Simulation summary

Ag2Al2S3Se (space group C2)
functional: MACE-MPA-0+D3(BJ) (machine-learned potential)
volume: 21.7 Å³ per atom

monoclinic Ti3NbAl2Ru6 (space group C2/m)
functional: GAM
volume: 14.4 Å³ per atom

tetragonal Sc3Ni2Zn (space group P4/mmm)
functional: DFT-HSE06
volume: 16.7 Å³ per atom

rhombohedral BaZnInSn (space group R3m)
functional: rev-vdW-DF2
volume: 31.2 Å³ per atom

orthorhombic CuS2 (space group Pnnm)
functional: AM05
volume: 15.8 Å³ per atom
experiment: CuS2 (P21): volume = 15.46 Å³/atom (293 K, diffraction)

orthorhombic SnPbSeTe (space group Pmm2)
functional: DFT-r2SCAN
volume: 32.2 Å³ per atom

ZrAgGa (space group P63/mmc)
functional: PET-OMat-S (machine-learned potential)
volume: 18.6 Å³ per atom

orthorhombic Rh2Ni2Mg3In (space group Fmmm), -1.5% biaxial strain in the (100) plane
functional: HSE03
volume: 14.4 Å³ per atom

triclinic LiC2HO2 (space group P-1), +3% uniaxial strain along [100]
functional: DFT-PBEsol
volume: 9.9 Å³ per atom
experiment: unstrained LiC2HO2 (P-1): volume = 9.79 Å³/atom (120 K, diffraction)

orthorhombic Ni2AgAl (space group Fmmm)
functional: SevenNet-0 (machine-learned potential)
volume: 13.1 Å³ per atom

tetragonal Be2SSe (space group I-42d), +0.8% uniaxial strain along [100]
functional: PET-OMAD-S+D3(BJ) (machine-learned potential)
volume: 15.1 Å³ per atom

trigonal PdInNiSn2 (space group P3m1)
functional: HISS
volume: 19.1 Å³ per atom

tetragonal Ta2CrIr (space group P4/mmm)
functional: DFT-HSE06
volume: 15.2 Å³ per atom

rhombohedral LuOF (space group R-3m)
functional: PBE0-1/3
volume: 12.4 Å³ per atom

tetragonal La2Co2AlSi (space group P4mm)
functional: MACE-MPA-0 (machine-learned potential)
volume: 20.9 Å³ per atom

cubic Co6In2CN (space group Fm-3m)
functional: DFT (LDA)
remark: doubtful
volume: 10.5 Å³ per atom

tetragonal MgZnSn2As4 (space group I-4)
functional: MS1
volume: 26.7 Å³ per atom

tetragonal CaIrPtSi2 (space group I-4m2)
functional: DFT-r2SCAN
volume: 16.8 Å³ per atom

Sb4SeTe5 (space group C2/m)
functional: DFT-PBEsol
volume: 31.7 Å³ per atom

monoclinic FrAgF5 (space group C2/m), -1% biaxial strain in the (010) plane
functional: PET-MAD-S 1.6 (machine-learned potential)
volume: 18.1 Å³ per atom

tetragonal V5RuGa2 (space group P-4m2)
functional: DFT-PBEsol
volume: 13.1 Å³ per atom

monoclinic K2CaCd2Te4 (space group C2/m)
functional: MACE-MPA-0 (machine-learned potential)
volume: 36.5 Å³ per atom

trigonal Li3ScBi2 (space group P-3m1)
functional: DFT-PBEsol
volume: 20.5 Å³ per atom

orthorhombic HfZr2Nb6Mo3 (space group Cmmm)
functional: MACE-MPA-0 (machine-learned potential)
volume: 18.5 Å³ per atom

MnCu2Al Heusler alloy (space group Fm-3m)
functional: vdW-DF-C09
volume: 12.4 Å³ per atom
experiment: volume = 13.17 Å³/atom (diffraction)

tetragonal BaCd2PtSi (space group I4mm)
functional: r2SCAN-L
volume: 24.1 Å³ per atom

hexagonal Ti3Cu4Ge2 (space group P-62m)
functional: HSE12s
volume: 14.1 Å³ per atom

BaPdZn2Al (space group Imm2), at 2 GPa
functional: HSE12s
volume: 21.8 Å³ per atom

tetragonal Pd2InCu3 (space group P4/mmm)
functional: PET-OMat-S (machine-learned potential)
volume: 14.7 Å³ per atom

La2TeSeS (space group P2/m)
functional: rVV10
volume: 34.1 Å³ per atom

trigonal In2AlN2Sb (space group P3m1)
functional: HISS
volume: 18.6 Å³ per atom

monoclinic SiO2 (space group C2), +1.5% uniaxial strain along [100]
functional: DFT-r2SCAN
volume: 17.1 Å³ per atom
experiment: unstrained SiO2 (P3221): volume = 12.57 Å³/atom (diffraction)